First-principles data

PET-MAD-S 1.6 (machine-learned potential) gives Zn4S2SeTe (Pm) a heat of formation of -0.84 eV/atom.
PET-OMAD-S (machine-learned potential) gives Ti2MoWSe2S2 (P3m1) (1 + 1 superlattice) a volume per atom of 15.0 Å³/atom.
rev-vdW-DF2 predicts that TaNbSe2Te2 (P3m1, #156) (remark: doubtful: the average over energy may be far from the value at the Fermi level itself, and can even change the other way) has an electronic DOS in a window of about ±0.4 eV centered on the Fermi energy of 0.753 states/eV per atom.
revTPSS predicts that TaW3 (R-3m) has a theoretical band gap of 0.00 eV.
PW91 gives TaWSiGe (Pmm2) (2 + 2 superlattice) a heat of formation of -0.01 eV/atom.
GGA-PBEsol predicts that CoIrAl2 (P4/mmm, #123) has a theoretical band gap of 0.00 eV.
GGA-PBEsol gives HfTiSiGe (Pm, #6) a volume per atom of 16.2 Å³/atom.
PBE+D3(BJ) predicts that cubic CsSnBr3 has a volume per atom of 39.0 Å³/atom.
Experiment gives TiPtGe (F-43m) a = 5.935 Å (powder, diffraction). DFT-LDA gives half-Heusler TiPtGe an a-axis length of 5.883 angstrom, a density of 10.30 g/cm^3, a mean NN distance of 2.547 angstrom and an average nearest-neighbor distance around Ge (CN = 4) of 2.547 angstrom.
GFN1-xTB (tight binding) gives W4S4Se3Te (Pm, #6) (remark: doubtful: it relaxed to a cell whose proportions differ from the given one's by over 8%) an incompressibility of 67 GPa.
HSE predicts that a sheet of SnS2 (two layers, turned 180°, S over Sn) has an ionization potential (IP) of 7.33 eV.
rev-vdW-DF2 gives an isolated sheet of GeSb2S4 (untwisted bilayer, S over a subsurface S site of the other layer) (remark: doubtful) a vacuum work function of 6.19 eV.
PBE+D3(BJ) gives a sheet of Y2Te2Se a heat of formation of -1.44 eV/atom.
DFT-LDA predicts that CoNiSi2Ge2 (R-3m) (4 + 4 superlattice) has a volume per atom of 13.3 Å³/atom.
DFT-LDA gives an isolated sheet of GeBi2Te4 (2L, θ = 180°, Te atop Te) a binding energy per unit area between the two layers of 0.103 J/m².
PBE+D3(BJ) predicts that an isolated sheet of PtSe2 has a theoretical minimum direct band gap of 1.559 eV.
GGA-PBEsol gives Co2NiPtGe2Si2 (P4mm, #99) (2/2 SL) a density of 9.404 g/cm^3, a mean NN distance of 2.365 angstrom, an a-axis length of 3.214 angstrom, a lattice constant c of 19.59 angstrom, an average nearest-neighbor distance around Ni (CN = 6) of 2.388 angstrom and an average nearest-neighbor distance around Pt (CN = 6) of 2.492 angstrom.
HSE06@PBE predicts that an isolated sheet of MoSe2 (bilayer, parallel stacking, Se over Mo) has a theoretical band gap of 1.59 eV.
Experiment gives LaZn2 (Imma) a formation enthalpy of -101.1 kJ/mol (powder, 298 K, solution calorimetry in liquid tin). MACE-MPA-0 (machine-learned potential) predicts that LaZn2 (P6/mmm, #191) has a heat of formation of -0.36 eV/atom.
Measurements on Al (Fm-3m) find a band gap of 0 eV (a metal, no gap). r2SCAN+rVV10 predicts that Al has a theoretical band gap of 0.00 eV.
HSEsol predicts that an isolated sheet of ZrSSe has a theoretical band gap of 1.27 eV.
GGA-PBEsol gives ordered Si0.5Sn0.25Ge0.25 (Pmm2, #25) (1/1 SL) a density of 4.296 g/cm^3, a mean NN distance of 2.422 angstrom, an a-axis length of 4.058 angstrom, a unit-cell parameter b of 6.680 angstrom, a lattice constant c of 7.058 angstrom and an average nearest-neighbor distance around Ge (CN = 4) of 2.449 angstrom.
GGA-PBE predicts that IrCoSi2 (Pmc2_1, #26) has a volume per atom of 12.9 Å³/atom.
HSE06@PBE gives an isolated sheet of Tl2O (bilayer, 0° twist, Tl atop Tl) an electron affinity (EA) of 4.00 eV.